Measurements on GaTi3 (P63/mmc) find a volume of 16.54 Å³/atom (diffraction). We ran r²SCAN on cubic GaTi$_{3}$ (space group Pm-3n) and found that its volume per atom is 16 Å³/atom.
When pyroxene-type GaBiO$_{3}$ (+2.4% uniaxial strain along [001]) is calculated with r²SCAN, the volume per atom is 14 Å³/atom.